Calculated properties

rhombohedral rubidium lanthanum sulfide (RbLaS2) in R3m was studied in HSE06 hybrid DFT, where its computed minimum vertical band gap equals 3.794 eV.

tetragonal CsKRb2Mg4P4 in I4mm was studied in evGW@r²SCAN, where its computed minimum vertical band gap equals 2.986 eV.

rhombohedral barium lutetium oxide (Ba3Lu4O9) in R3 (+0.75% shear deformation between [1-100] and [0001]) was studied in HSE06 hybrid DFT, where its computed minimum vertical band gap equals 4.999 eV. Measurements on unstrained Ba3Lu4O9 (R3) find a band gap of 5.64 eV (powder, diffuse reflectance).

Within GLLB-SC, orthorhombic rubidium platinum selenide (Rb2PtSe2) in Immm (in the Rb2PtS2 lattice) is found to have a computed minimum vertical band gap of 2.658 eV.

LaBi2O4I in P4/mmm was studied in SCAN, where its computed minimum vertical band gap equals 1.901 eV.

Within HSE06 hybrid DFT, ZnSnAsSb in R3m is found to have a computed minimum vertical band gap of 0.586 eV.

Within DD-r²SCANH, rhombohedral RbBaSrO6Br in R3m (in the RbBaSrO6I lattice) is found to have a computed minimum vertical band gap of 4.303 eV.

monoclinic palladium(II) selenate (PdSeO4) in C2/c (uniaxial strain ε = +2.4% along [100]) was studied in DD-RSH-CAM, where its computed minimum vertical band gap equals 5.668 eV.

tetragonal calcium molybdenum selenide (CaMoSe4) in I4_1/a (in the SrMoSe4 lattice) was studied in GW (G₀W₀@HSE06), where its computed minimum vertical band gap equals 1.388 eV.

rhombohedral zinc carbodiimide (ZnCN2) in R-3m (ε_biax = -2.4% in the (11-20) plane, all other strains zero) was studied in B3LYP, where its computed minimum vertical band gap equals 5.256 eV.

Within GLLB-SC, monoclinic magnesium zinc cadmium telluride (MgZnCd2Te4) in Cm is found to have a computed minimum vertical band gap of 1.912 eV.

Within HSE06 hybrid DFT, ZnScAsSe in R3m is found to have a computed minimum vertical band gap of 2.651 eV and a directionally averaged hole effective mass (harmonic mean) of 1.497 m0.

monoclinic rhodium diarsenide (RhAs2) in P2_1/c was studied in HSE06 hybrid DFT, where its computed minimum vertical band gap equals 0.774 eV. In the lab, it shows an optical gap of 1.15 eV (powder, 298 K, diffuse reflectance).

monoclinic hafnium trisulphide (HfS3) in P2_1/m (+5.4% shear deformation between [100] and [010]) was studied in r²SCAN+rVV10, where its computed minimum vertical band gap equals 1.274 eV. Measurements on HfS3 (monoclinic ZrSe3-type, P21/m) find a smallest direct gap of 2.3 eV (nanostructure, UV-vis-NIR absorption).

Within HSE06 hybrid DFT, rhombohedral aluminum scandium gallium nitride (Al2ScGaN4) in R3m is found to have a computed minimum vertical band gap of 3.582 eV.

monoclinic CdZn2SSe2 in Cm (uniaxial strain ε = +2% along [100]) was studied in HSE06 hybrid DFT, where its computed minimum vertical band gap equals 2.042 eV.

Within DD-r²SCANH, greenockite (cadmium(II) sulfide) (+3% strain along the [0001] axis, no transverse cell relaxation) is found to have a computed minimum vertical band gap of 2.400 eV. In experiments on unstrained CdS (wurtzite, P63mc), the band gap is 2.42 eV (at Γ).

rhombohedral Cd2BiSbO6 in R-3 was studied in HISS, where its computed minimum vertical band gap equals 4.554 eV, its directionally averaged hole effective mass (harmonic mean) equals 1.094 m0, its G_Hill equals 73.53 GPa, its VRH-averaged elastic modulus E equals 191.9 GPa, its single-crystal elastic constant C11 equals 297.9 GPa and its single-crystal elastic constant C12 equals 139.9 GPa.

LaZnPO in R-3m (-4.5% uniaxial strain along [11-20], other dimensions held) was studied in HSE03, where its computed minimum vertical band gap equals 1.856 eV, its E(ε) − E(0) equals 22.78 meV/atom and its uniaxial stress σ (positive in tension) equals -9.069 GPa. In the lab, unstrained LaZnPO (P4/nmm) shows a band gap of 1.5 eV (approximate).

Within r²SCANh, orthorhombic sodium cadmium chloride (Na2CdCl4) in Cmmm (in the Na2CdBr4 lattice) is found to have a computed minimum vertical band gap of 5.202 eV.

Within GW (G₀W₀@r²SCAN), rhombohedral boron monoselenide (BSe) in R3m (in the BS lattice) is found to have a computed minimum vertical band gap of 4.838 eV.

Within HSE06 hybrid DFT, tetragonal GaBP2 in P-4m2 is found to have a computed minimum vertical band gap of 1.484 eV.

rhombohedral tin mercury zinc sulfide (Sn2Hg2ZnS5) in R3m was studied in HSE06 hybrid DFT, where its computed minimum vertical band gap equals 0.932 eV and its directionally averaged hole effective mass (harmonic mean) equals 0.332 m0.

tetragonal silver bismuth fluoride (AgBiF4) in I4_1/amd was studied in HSE06 hybrid DFT, where its computed minimum vertical band gap equals 5.011 eV.

orthorhombic Be2Cd3STe4 in Imm2 (under 6 GPa pressure) was studied in HSE06 hybrid DFT, where its computed minimum vertical band gap equals 2.053 eV.

brownmillerite Sr2In2O5 in Ima2 (+0.8% uniaxial strain along [100]) was studied in r²SCAN+D3(BJ)+SOC, where its computed minimum vertical band gap equals 1.449 eV.

triclinic ScAsS2 in P1 was studied in HISS, where its computed minimum vertical band gap equals 2.369 eV.

rhombohedral potassium thallium barium bromide (KTlBa2Br6) in R3 was studied in HSE06 hybrid DFT, where its computed minimum vertical band gap equals 5.200 eV.

cubic intermetallic WMnFeAl in F-43m ((001) plane strained biaxially by +2%) was studied in HSE06 hybrid DFT (remark: doubtful), where its computed minimum vertical band gap equals 0.446 eV.

rhombohedral cadmium mercury zinc sulfide (CdHgZn5S7) in R3m was studied in HSE06 hybrid DFT, where its computed minimum vertical band gap equals 1.971 eV.

rhombohedral CdIn4P4Se in R3m (+3.6% shear deformation between [1-100] and [11-20]) was studied in r²SCAN+D3(BJ)-ATM, where its computed minimum vertical band gap equals 0.798 eV.

tetragonal CuYGeS4 in I-4 was studied in DFT-LDA, where its computed minimum vertical band gap equals 0.855 eV.